Calculated properties

Within r2SCAN meta-GGA, Ag₃SrF₆ (space group No. 65) is found to have a max. atomic moment of 0.46 μB, a net magnetization of 0.00 T and a FM stabilisation energy against the most favourable competing order of -1 meV per magnetic atom.
Within r2SCAN meta-GGA, the (0001) ZnHf₅Sb₃ surface (space group No. 193) is found to have a workfunction of 3.46 eV.
Within r2SCAN meta-GGA, Zr₃S₄ (space group No. 65) is found to have a density of 4.84 g/cm^3, a signed distance to the hull of all other phases (positive above) of 54 meV atom⁻¹, a cohesive energy of 5.94 eV atom⁻¹ and a density of states at the Fermi level of 0.48 per eV per atom.
ordered inverse spinel TiZn₂O₄ was studied in r2SCAN meta-GGA, where its orientationally averaged coefficient of linear thermal expansion αL at 300 K from fully quasiharmonic r²SCAN calculations equals 8.9 ppm/°C and its fraction of the positive contribution to thermal expansion canceled by modes with negative Grüneisen parameters at 300 K (r2SCAN) equals 0.00 %. Experimentally, TiZn2O4 (alloy, Fd-3m) has a linear thermal expansion coefficient of 11.7 10⁻⁶/K (293 to 1298 K, high-temperature powder XRD).